Formula & Symmetry & System & expt. & Theory & Volume [Å³ per atom] \\
\hline
ordered CdS$_{0.6}$Se$_{0.4}$ & I$\bar{4}$m2 & +2% strain applied along the [001] axis & - & DFT-r2SCAN & 26.8 \\
intermetallic CaMg$_{2}$Bi$_{2}$ & P$\bar{3}$m1 & under an applied pressure of 0.5 GPa & CaMg2Bi2 (P-3m1) at ambient pressure: volume 29.76 Å³/atom (diffraction) & DFT-PBEsol & 29.1 \\